{"formula": "Mg2CrB6", "sg": "P6/mmm", "xc": "PET-OMat-S (machine-learned potential)", "lowest optical phonon at the zone centre (negative if imaginary) [cm⁻¹]": 139.8}
{"formula": "rhombohedral In3Al2P2As3", "sg": "R3m", "xc": "AM05", "remark": "doubtful: it includes the strain energy of another functional's geometry", "formation energy [eV per atom]": -0.3}
{"formula": "Tl2In2IClBr2", "sg": "P4mm", "case": "-3.6% uniaxial strain along [110], other dimensions held", "xc": "PBE", "mean distance to the nearest neighbour [Å]": 3.261, "shortest distance from Br to its first shell of neighbours [Å]": 3.227, "longest distance from Br to its first shell of neighbours [Å]": 4.343}
{"formula": "hexagonal WMoS2Se2", "sg": "P-6m2", "case": "-2% uniaxial strain along [1-100]", "xc": "GW (G0W0 from PBE)", "remark": "doubtful", "computed smallest direct gap [eV]": 1.691, "experiment": "WMoS2Se2 (alloy, P63/mmc): optical gap = 1.74 eV (nanostructure, UV-Vis absorbance)"}
{"formula": "trigonal PbSiCl6", "sg": "P312", "xc": "PBEsol+SOC", "computed smallest direct gap [eV]": 3.341}
{"formula": "orthorhombic RePtS2Te2", "sg": "Imm2", "case": "-2% biaxial strain in the (100) plane", "xc": "PBEsol", "lattice constant a [Å]": 6.956, "lattice constant b [Å]": 7.444, "lattice constant c [Å]": 10.36, "density [g/cm³]": 8.678, "mean distance to the nearest neighbour [Å]": 2.453, "shortest distance from Re to its first shell of neighbours [Å]": 2.320}
{"formula": "trigonal Fe5CoSe6", "sg": "P-3m1", "case": "+0.75% uniaxial strain along [11-20]", "xc": "PBE", "magnetic moment [μB per atom]": 1.1}
{"formula": "Cu3PS4", "sg": "Pmn21", "case": "+2.25% shear strain between [100] and [001]", "xc": "PBE0", "computed band gap [eV]": 2.9}
{"formula": "tetragonal Ti2PtCu", "sg": "P4/mmm", "xc": "RPBE", "formation energy [eV per atom]": -0.5}
{"formula": "rhombohedral AsScSeTe2", "sg": "R3m", "xc": "LDA", "volume [Å³ per atom]": 25}
{"formula": "β-MgCl2", "sg": "P-3m1", "xc": "LDA", "remark": "doubtful: it includes the strain energy of another functional's geometry", "energy relative to the R-3m structure [meV/atom]": 0.06}
{"formula": "orthorhombic ZrWS2", "sg": "Pmm2", "xc": "PBE", "formation energy [eV per atom]": -0.7}